Simulation summary

According to r2SCAN meta-GGA, Ni3In2S2 shandite has a volume of 16 Å³/atom.
At the GGA-PBE level, Pt6ZnAl (P4/mmm) shows a volume of 15 Å³/atom.
At the GGA-PBEsol level, hcp rubidium (P63/mmc) shows a volume of 86 Å³/atom. In the lab, Rb (Im-3m) shows a volume of 88.70 Å³/atom (90 K, diffraction).
According to PET-OMat-S+D3(BJ) (machine-learned potential), Y3Sc2InN6 (P3m1) has a volume of 13 Å³/atom.